First-principles data

DFT-r2SCAN predicts that ThTi2O6 (space group C2/m) has a calculated direct gap E<sub>g</sub>^dir of 3.70 eV.

DFT-r2SCAN predicts that ScPtSn (space group Pnma, no. 62) has an average volume per atom of 20 Å³/atom. When ScPtSn (P-62c) is measured, the volume is 19.13 Å³/atom (diffraction).

DFT-r2SCAN predicts that Hf<sub>2</sub>Ge (space group I4/mcm, no. 140) has an E<sub>f</sub> of -0.7 eV atom⁻¹.

DFT-r2SCAN predicts that ordered K<sub>0.5</sub>Na<sub>0.5</sub>AuH<sub>3</sub> (space group P4/nmm, no. 129) has a net magnetic moment μ of 0.0 μB per atom.

DFT-r2SCAN predicts that LaCu2 (space group P6/mmm) has an E<sub>f</sub> of -0.2 eV atom⁻¹.

DFT-PBEsol gives RbTaO<sub>2</sub>(OH)<sub>2</sub> (space group P31m, no. 157) an average volume per atom of 12 Å³/atom.

r²SCAN, of the electrons alone, at long wavelengths predicts that KNO (space group P-1, no. 2) has a refr. index of 1.592 and a n<sub>max</sub> − n<sub>min</sub> of 0.296.

PBEsol, from the optical spectrum gives SrIn<sub>4</sub> (space group I4/mmm, no. 139) (wavelength: 633, thickness: 10) an intraband plasma frequency of 4.29 eV.